Computed values

Calculations on Cd3AsCl3 (space group Pm) with r²SCAN+D4 yield a V/N of 29.7 Å³ per atom. In the lab, Cd3AsCl3 (Pnma) shows a volume of 26.93 Å³/atom (diffraction).
With PET-MAD-S 1.6 (machine-learned potential), we obtain for gamma-Ta2Ba4O9 (space group P63/m, hexagonal) (+1.2% [1-100] uniaxial strain) a V/N of 17.8 Å³ per atom. In the lab, unstrained Ta2Ba4O9 (P63/m) shows a volume of 17.83 Å³/atom (diffraction).